Compound & Symmetry & Case & Method & Remark & Result & expt. \\
\hline
ordered Mg$_{0.75}$Zn$_{0.25}$O & #123 & (110) face, 8.5 Å film & DFT-HSE06 & - & theoretical smallest direct gap 4.290 eV & - \\
BiCuSeO & #129 & - & PET-OMAD-S (machine-learned potential) & - & V/N 17 A^3/atom & - \\
ordered Cd$_{0.75}$Hg$_{0.25}$Te & #8 & - & DFT-PBEsol & - & theoretical smallest direct gap 0.202 eV & Cd0.75Hg0.25Te (alloy, F-43m): optical gap = 1.15 eV (film, electrodeposited as x = 0.72, annealed at 300 C with Hg loss, optical absorption) \\
β-iron monoboride & - & (001) face, 8.0 Å film & DFT-PBE & - & net spin moment 0.9 μB/atom & - \\
ordered Sn$_{0.25}$Ge$_{0.75}$S$_{0.375}$Se$_{0.625}$ & #6 & 2D sheet, 2 layers & rSCAN & doubtful: the reference from which the result counts may be unsound & CBM depth below vacuum 3.8 eV & - \\
GeTiO3 & R-3 & sheet, 1 layer & rev-vdW-DF2 & - & E$_f$ -2.4 eV/atom & - \\
Co$_3$Ru & #221 & - & AM05 & doubtful: it includes the strain energy of another functional's geometry & E$_f$ 0.2 eV/atom & - \\
Ga3Te2Se & C2/m & - & PBE+D3(BJ) & - & theoretical smallest direct gap 0.784 eV & Ga3Te2Se (alloy, C2/m): band gap = 1.78 eV (nanostructure, room-temperature photoluminescence) \\
phenacite-type trigermanium tetranitride & - & - & PBE0@PBE & - & theoretical smallest direct gap 4.612 eV & - \\
Al$_3$Ga$_3$AsP$_5$ & #8 & - & GFN1-xTB (tight binding) & - & V/N 22 A^3/atom & - \\
W$_2$Ta & #164 & (10$\bar{1}$0) face, 15.8 Å film & LDA (VWN) & doubtful: it includes the strain energy of another functional's geometry & E$_{surf}$ 3.8 J/m^2 & - \\
ordered MgSn$_{0.5}$Si$_{0.5}$N$_2$ & #7 & - & PET-OMat-S+D3(BJ) (machine-learned potential) & - & arithmetic mean of the Voigt and Reuss shear moduli 68.12 GPa; Hill-averaged Young's modulus 176.2 GPa; ν (Hill average) 0.293; longitudinal acoustic velocity (polycrystalline average) 7.376 km/s; polycrystalline transverse sound velocity 3.990 km/s; Debye temperature Θ$_D$ from the average sound velocity 575.9 K & - \\
SnPtS$_4$ & #10 & 2D sheet, 2 layers & PBE+D3(BJ) & - & cleaving energy 0.4 J/m^2 & - \\
SnGe4STe4 & R3m & (11-20) surface, 4.2 Å film & WC & - & ionization potential 4.6 eV & - \\
Ti2NbN3 & I4/mmm & (001) surface, 12.8 Å film & DFT-PBE & - & D(E) averaged from about 0.2 eV below to about 0.2 eV above E$_F$ 0.497 states/eV per atom & - \\
Ca$_3$PbF$_8$ & #123 & $\mathrm{F_{i}}^{0}$ center, 24-atom cell & DFT-PBE & - & largest atomic spin magnetic moment 0.173 Bohr magnetons & - \\
FeNiB$_2$ & #12 & $\mathrm{N_{i}}^{0}$ center, 24-atom cell, from the pure elements & PET-OMat-S (machine-learned potential) & - & formation energy E$_f$ 3.9 eV & - \\
CoNi$_3$Si$_8$ & #65 & $\mathrm{Cu_{Ni}}$ center (site 1 of 2), 1 in 6 & DFT-PBE & - & substitution energy 1.9 eV & - \\
MgHgZn3S5 & R3m & - & DFT (LDA) & - & m$_h$* (harmonic average over directions) 0.405 mₑ & - \\
ordered In$_{0.5}$Ga$_{0.5}$S$_{0.5}$Se$_{0.5}$ & #186 & 2D sheet, 4 layers & PBE+D3(BJ) & doubtful & CBM depth below vacuum 4.8 eV & - \\
GeBi2Se4 & R3m & sheet, 2 layers & DFT (LDA) & doubtful & E$_{vac}$ − E$_F$ 6.0 eV & - \\
ZrSnS4 & - & (110) film, about 8 Å thick ({100} on the underlying cubic axes), with Se for the outermost S & DFT-PBEsol & - & CBM depth below vacuum 5.3 eV & - \\
Sc$_2$CO & #187 & (11$\bar{2}$0) face, 7.5 Å film & DFT-PBEsol & - & CBM depth below vacuum 2.7 eV & - \\
TlGaSSe & - & 2D sheet & DFT-PBE & - & cell length a 3.892 Å; geometric thickness (center to center of the outermost atoms) 5.100 Å & - \\